Simulation summary

chalcopyrite-type ZnSiP2 | GGA-PBE | volume: 20 Å³/atom
alpha-quartz SiO2 (P3121) | PET-OMat-S (machine-learned potential) | volume: 13 Å³/atom [experimental value: volume 12.56 Å³/atom (298 K, diffraction)]
S3 Sb4 Se3 (Pmn2_1) | SevenNet-l3i5+D3(BJ) (machine-learned potential) | volume: 25 Å³/atom
Na2Au (I4/mcm) | GGA-PBEsol | volume: 25 Å³/atom [experimental value: volume 25.31 Å³/atom (diffraction)]
HfAl (P-6m2) | GGA-PBE | volume: 20 Å³/atom
Al2 Ti1 (Fm-3m) | EAM (force field) | volume: 21 Å³/atom [experimental value: Al2 Ti1 (Cmmm): volume 16.09 Å³/atom (diffraction)]
BaS3 (P-421m) | SevenNet-0 (machine-learned potential) | volume: 26 Å³/atom [experimental value: BaS3 (P21212): volume 24.16 Å³/atom (diffraction)]
Be2 Se1 Te1 (P-4m2) | GGA-PBEsol | volume: 19 Å³/atom
InGa3AlP4As (Cm) | r²SCAN | volume: 22 Å³/atom
Ge1 O4 Sn1 (Cmmm) | SevenNet-0 (machine-learned potential) | volume: 11 Å³/atom
Cs4RhCuC4 (P-3m1) | PET-MAD-S 1.6 (machine-learned potential) | volume: 28 Å³/atom
In2 O8 Ta1 V1 (Amm2) | GGA-PBE | volume: 15 Å³/atom
N2 S1 Ti2 (Cmc2_1) | MACE-MPA-0 (machine-learned potential) | volume: 18 Å³/atom
Zn2SeTe (Pmn21) | MACE-MPA-0 (machine-learned potential) | volume: 27 Å³/atom
Ge1 Pd2 Si1 (Pmc2_1) | PET-OMAD-S (machine-learned potential) | volume: 15 Å³/atom
C1 N2 Nb2 W1 (Amm2) | r²SCAN | volume: 11 Å³/atom
In3GaTe4 (I-42m) | SevenNet-l3i5 (machine-learned potential) | volume: 33 Å³/atom
Ge1 Mn6 Nd1 Si5 (P6mm) | GGA-PBE | volume: 14 Å³/atom
Li2HgI4 (P-42m) | PBE+D3(BJ) | volume: 35 Å³/atom
Ga2 Te5 (I4/m) | GGA-PBE | volume: 34 Å³/atom
TiMoCo (Ima2) | GGA-PBEsol | volume: 14 Å³/atom
C1 N2 Nb2 Ta1 (Immm) | GGA-PBE | volume: 11 Å³/atom
AlCu (P4/mmm) | GGA-PBEsol | volume: 13 Å³/atom [experimental value: AlCu (C2/m): volume 14.03 Å³/atom (diffraction)]
PtSTe (P3m1) | PBE+D3(BJ) | volume: 20 Å³/atom
TaNbN2 (P-6m2) | GGA-PBEsol | volume: 10 Å³/atom
Zn3CdTeSe3 (R3m) | Stillinger-Weber (force field) | volume: 25 Å³/atom
Cd3 Hg1 S4 (P-43m) | PET-OMAD-S (machine-learned potential) | volume: 25 Å³/atom
SrBi2O6 (P-31m) | GGA-PBEsol | volume: 16 Å³/atom [experimental value: volume 15.77 Å³/atom (diffraction)]
Al3 Cu1 (C2/m) | GGA-PBEsol | volume: 15 Å³/atom
Ga3 In1 Mg2 O8 (R-3m) | SevenNet-l3i5 (machine-learned potential) | volume: 11 Å³/atom
C1 Si3 (P3) | MACE-MPA-0 (machine-learned potential) | volume: 15 Å³/atom
α-AgF2 (Pbca) | rev-vdW-DF2 | volume: 14 Å³/atom [experimental value: volume 13.80 Å³/atom (diffraction)]